Computed values

W₅Ag [Cmmm], +1% biaxial strain in the (001) plane by HSE06 => volume 16.3 Å³/atom
SnTiS₂Se₂ [P3m1], at 6 GPa by rVV10 (remark: without LO-TO splitting) => highest zone-center phonon 344 cm-1
SrLaIr [Cmcm] by MACE-MPA-0 (machine-learned potential) => bulk modulus 42 GPa
SiC [Pnnm], at 6 GPa by r²SCAN => volume 10.6 Å³/atom [measured: SiC (R3m) at ambient pressure: volume = 10.33 Å³/atom (diffraction)]
LiBa₄AgC₂O₁₀ [I4̄2m] by GGA-PBEsol (remark: doubtful) => hole mass (harmonic mean over directions) 1.922 m_e
BaSr₂Bi₂ [P3̄m1] by GGA-PBEsol => lowest optical phonon at the zone centre (negative if imaginary) 52.37 cm⁻¹
SrGeSeO₆ [P312], on the lattice of SrGeTeO6 by r²SCAN => mean distance to the nearest neighbour 1.932 Å, mean distance from the Se site to its 6 nearest neighbours 1.838 Å
CsSnP [R3m] by GGA-PBEsol => hole mass (harmonic mean over directions) 0.336 m_e, shear modulus (Hill average) 18.08 GPa, Young's modulus (Hill average) 45.00 GPa, elastic constant C11 55.40 GPa, elastic constant C12 19.59 GPa
MgB₂C₂ [Pnnm] by revTPSS => calculated band gap 1.26 eV
CdRhNiTl [F4̄3m] by GGA-PBEsol => lowest optical phonon at the zone centre (negative if imaginary) 113.7 cm⁻¹
YCuMnGe₂ [I4̄m2], +1.5% uniaxial strain along [110], other dimensions held by r²SCAN => lowest optical phonon at the zone centre (negative if imaginary) 87.20 cm⁻¹
Hf₄ZnGaC₂ [P6̄m2] by SOGGA11 => formation energy -0.86 eV/atom
K₂Mg₂PAs [P4mm] by GGA-PBEsol => elastic constant C33 46.10 GPa, elastic constant C44 14.79 GPa, Poisson's ratio (Hill average) 0.229, longitudinal speed of sound in a polycrystal 4.796 km/s, transverse speed of sound in a polycrystal 2.844 km/s, elastic Debye temperature 319.5 K
Lu₃ScS₈ [P1], on the lattice of YLu3S8 by GGA-PBEsol => lowest optical phonon at the zone centre (negative if imaginary) 62.01 cm⁻¹, mean electronic relative permittivity 7.844, long-wavelength refractive index (mean over directions) 2.801
Al₄Se₃SCl₄ [P1] by rVV10 (remark: doubtful) => electron effective mass 0.44 m_e
KS₈ [I4̄m2] by GGA-PBEsol => density of states within about 0.2 eV of the Fermi level 0.437 states/eV per atom
SrAu₂AgZn₂ [P3̄m1] by PBEsol+D3 => volume 19.4 Å³/atom
NbVMn₂ [Fm3̄m] by vdW-DF-C09 (remark: doubtful) => mean Fermi velocity 3.452 10⁵ m/s
Co4Ni4AsP3 [I4mm] by WC (remark: doubtful: the average over energy may be far from the value at the Fermi level itself, and can even change the other way) => density of states within about 0.4 eV of the Fermi level 0.399 states/eV per atom
NiSi [Pmmn] by PBEsol+DMFT => largest lasting moment of a d shell in the paramagnet 0.000 μB, largest instantaneous moment of a d shell 0.968 μB, mass enhancement of the quasiparticles 1.112
ZrCoNiZn [F4̄3m], +1% uniaxial strain along [111] by r²SCAN => density of states within about 0.2 eV of the Fermi level 0.817 states/eV per atom, mean Fermi velocity 3.076 10⁵ m/s, energy relative to the unstrained cell 0.834 meV/atom, uniaxial stress, positive in tension 1.926 GPa
CuGaSiO₄ [Imma] by GGA-PBEsol => shear modulus (Hill average) 42.96 GPa, Young's modulus (Hill average) 118.3 GPa, Poisson's ratio (Hill average) 0.377, longitudinal speed of sound in a polycrystal 6.298 km/s, transverse speed of sound in a polycrystal 2.797 km/s, elastic Debye temperature 440.1 K
HfAs₂ [P4/nmm] by SevenNet-l3i5 (machine-learned potential) => lowest optical phonon at the zone centre (negative if imaginary) 49.89 cm⁻¹
Cs3NaMoWO8 [P3m1] by GGA-PBEsol => lowest optical phonon at the zone centre (negative if imaginary) 27.46 cm⁻¹, mean electronic relative permittivity 2.901, long-wavelength refractive index (mean over directions) 1.703, birefringence (extraordinary less ordinary index) 0.040